Formula & Symmetry & System & Method & Remark & Result & experimental value \\
\hline
triclinic BaBi$_2$O$_4$ & P1 & - & DFT (r2SCAN) & - & mass density 7.89 g cm⁻³; formation energy ΔE$_{cp}$ relative to the most competing phases 109 meV atom⁻¹; cohesive energy E$_c$ 4.29 eV per atom & - \\
tetragonal CuCd$_2$InSe$_4$ & I$\bar{4}$2m & - & r²SCAN+rVV10 & - & calculated direct gap E$_g$^dir 0.29 eV & CuCd2InSe4 (alloy, F-43m): band gap = 1.05 eV \\
trigonal TlGeTeO$_6$ & P312 & - & hybrid DFT (HSE06) & - & calculated direct gap E$_g$^dir 2.15 eV; calculated E$_g$ (with SOC) 1.73 eV & - \\
cubic Sc$_3$Co$_4$Al$_8$ & Fm$\bar{3}$m & - & DFT (r2SCAN) & - & mass density 4.47 g cm⁻³; formation energy ΔE$_{cp}$ relative to the most competing phases 21 meV atom⁻¹; cohesive energy E$_c$ 4.50 eV per atom; N(E$_F$) 0.43 per eV per atom & - \\
cubic KBaYH$_6$ & F$\bar{4}$3m & - & DFT (r2SCAN) & - & magnetic moment per atom 0.00 μB/atom & - \\
Hf2Ta4Rh5Ir2Sb7 & C2 & (30-1) surface & DFT (r2SCAN) & - & surface energy γ 1.72 J m⁻² & - \\
orthorhombic NaIn$_3$Se$_3$(1 0 0) surface & Pnnm & - & r²SCAN+rVV10 & - & surface energy γ 0.39 J m⁻² & - \\
trigonal Ag$_2$Pt$_3$TiSe$_6$ & P$\bar{3}$m1 & - & hybrid DFT (HSE06) & without spin-orbit coupling & calculated VBM–CBM gap 0.09 eV & - \\
monoclinic La$_5$Y$_3$O$_{12}$(2 0 $\bar{1}$) surface & Pm & - & DFT (r2SCAN) & - & surface energy γ 0.77 J m⁻² & - \\
orthorhombic K$_2$S & Pnma & - & r²SCAN+rVV10 & - & atomic volume 29.8 Å^3/atom & K2S (Fm-3m): volume = 33.65 Å³/atom (diffraction) \\
tetragonal TeO$_2$(1 0 4) surface & P4$_1$2$_1$2 & alternate slab termination & r²SCAN+rVV10 & perhaps lowered by a distortion & surface energy γ 0.66 J m⁻² & - \\
rhombohedral CaZn(CO$_3$)$_2$(0001) surface & R$\bar{3}$ & - & DFT (r2SCAN) & - & surface energy γ 0.74 J m⁻² & - \\
triclinic Ni$_4$Al$_4$O$_4$(AsO$_3$)(AsO$_4$)$_3$ & P1 & - & r²SCAN+U & - & formation enthalpy -2.01 eV per atom & - \\
triclinic NiInAlBr$_6$ & P$\bar{1}$ & - & r²SCAN+U & the magnetic order is undecided & maximum local moment m$_{max}$ 1.63 μ_B; magnetisation μ$_{0M}$ 0.08 T; energy by which FM order is favored over the best competing order 0.0 meV per magnetic atom & - \\
AlScSe3 & C2/m, #12 & - & DFT (r2SCAN) & - & formation enthalpy -1.45 eV per atom & - \\
trigonal Hf$_{10}$Ga$_4$Sn$_3$N & P31m & spin-restricted & DFT (r2SCAN) & - & formation enthalpy -0.60 eV per atom & - \\
CuB2O4 & I-42d & - & r²SCAN+U & - & calculated direct gap E$_g$^dir 2.07 eV & optical gap = 4.0 eV (roughly, the edge of charge-transfer absorption, at an unstated temperature) \\
KSbO3-type KBiO$_3$(2 1 1) surface & - & - & DFT (r2SCAN) & perhaps lowered by a distortion & surface energy γ 0.69 J m⁻² & - \\
Lu2NiSi6 & C2/m & - & DFT (r2SCAN) & - & mass density 6.43 g cm⁻³; formation energy ΔE$_{cp}$ relative to the most competing phases -3 meV atom⁻¹; cohesive energy E$_c$ 5.15 eV per atom; N(E$_F$) 0.20 per eV per atom & - \\
rocksalt CsF & - & - & r²SCAN+rVV10, without spin-orbit coupling, averaged at 300 K, over all directions & - & average effective mass of holes 1.94 m0 & - \\
LiAlTe2 & P-4m2 & face: (0 0 1) & r²SCAN+rVV10 & - & weighted surface energy of the Wulff shape 0.46 J m⁻²; fractional area of the dominant set of symmetry-equivalent faces on the Wulff polyhedron 49 %; equilibrium crystal shape (ECS) flatness 1.04; elongation of the Wulff polyhedron 1; equilibrium morphology sphericity 0.92; formation energy of a 5-nanometer particle -0.696 eV per atom & - \\
Mn2Co2NiRhSn2 & R3m & - & DFT (r2SCAN) & - & atomic volume 14.1 Å^3/atom & - \\
monoclinic V$_2$Mo$_3$O$_{12}$ & P2$_1$/c & - & r²SCAN+rVV10 & - & bulk elastic modulus 20 GPa & - \\
monoclinic Cd$_5$Be$_2$O$_7$ & Cc & - & DFT (r2SCAN) & - & atomic volume 12.7 Å^3/atom & - \\